According to GGA-PBE, In2Ga2P3Sb (space group Cm) has a mean atomic volume of 25.9 Å^3/atom.

At the PET-OMAD-S (machine-learned potential) level, Mg2Pb (space group Fm-3m) (at 3 GPa) shows a mean atomic volume of 24.7 Å^3/atom. When Mg2Pb (Fm-3m) at ambient pressure is measured, the volume is 26.62 Å³/atom (diffraction).

At the GGA-PBE level, InGaAlP3 (space group P3m1) shows a mean atomic volume of 22.6 Å^3/atom.

According to PET-OMat-S (machine-learned potential), NaAuB2Te4 (space group I422) has a mean atomic volume of 23.5 Å^3/atom.

According to PET-OMAD-S (machine-learned potential), YCoO3 (space group P4mm) (at 6 GPa) has a mean atomic volume of 10.0 Å^3/atom.

At the DFT-LDA level, GaBP2 (space group P-6m2) shows a mean atomic volume of 19.4 Å^3/atom.

At the r²SCAN level, VPd3 (space group Fmmm) shows a mean atomic volume of 14.5 Å^3/atom. Experimentally, VPd3 (I4/mmm) has a volume of 14.34 Å³/atom (diffraction).

At the GGA-PBE level, Ga2NAs (space group P3m1) shows a mean atomic volume of 17.6 Å^3/atom.

According to SevenNet-0 (machine-learned potential), Sn4SSe2Te (space group Pmmm) has a mean atomic volume of 28.3 Å^3/atom.

According to PET-OMat-S (machine-learned potential), Co2Cu2Al (space group Imm2) (-1% uniaxial strain along [100]) has a mean atomic volume of 11.8 Å^3/atom.

At the r2SCAN+SOC level, HfSnO4 (space group I4_1/amd) shows a mean atomic volume of 13.0 Å^3/atom.

According to revPBE+D3(BJ), InAlO3 (space group R-3c) has a mean atomic volume of 10.1 Å^3/atom.

At the EAM (force field) level, D022 TaAl3 (space group I4/mmm) shows a mean atomic volume of 16.8 Å^3/atom. Experimentally, it has a volume of 15.75 Å³/atom (293 K, diffraction).

According to PET-OMat-S (machine-learned potential), TiV3Co4Si4 (space group Pm) (-1.6% uniaxial strain along [100]) has a mean atomic volume of 12.2 Å^3/atom.

According to GGA-PBEsol, HfTiNbN3 (space group I4mm) (-1.5% biaxial strain in the (110) plane) has a mean atomic volume of 10.2 Å^3/atom.

According to PBEsol+D3(BJ), InBPSb (space group R3m) has a mean atomic volume of 21.3 Å^3/atom.

According to rSCAN, WVSb2 (space group P-6m2) has a mean atomic volume of 19.4 Å^3/atom.

At the PET-OMat-S (machine-learned potential) level, NaIn (space group Fd-3m) shows a mean atomic volume of 26.3 Å^3/atom. Experiment gives it a volume of 24.63 Å³/atom (diffraction).

At the r²SCAN level, Sn5GeSi2 (space group Cm) shows a mean atomic volume of 29.5 Å^3/atom.

According to GGA-PBEsol, HfZr3O8 (space group Pmm2) (-1.2% uniaxial strain along [001]) has a mean atomic volume of 10.9 Å^3/atom.

According to DFT-LDA, Ag2Li3F5 (space group I4/mmm) (at 4.5 GPa) has a mean atomic volume of 9.5 Å^3/atom.

At the rigid-ion Morse (force field) level, Cu2MgSiO4 (space group P-3m1) (at 9 GPa) shows a mean atomic volume of 10.4 Å^3/atom.

At the MACE-MPA-0 (machine-learned potential) level, A15 Mo3Ga (space group Pm-3n) shows a mean atomic volume of 15.4 Å^3/atom. Experiment gives it a volume of 15.05 Å³/atom (2 K, diffraction).

According to GGA-PBEsol, 3C-AlN has a mean atomic volume of 10.6 Å^3/atom. In the lab, AlN (P63mc) shows a volume of 10.43 Å³/atom (diffraction).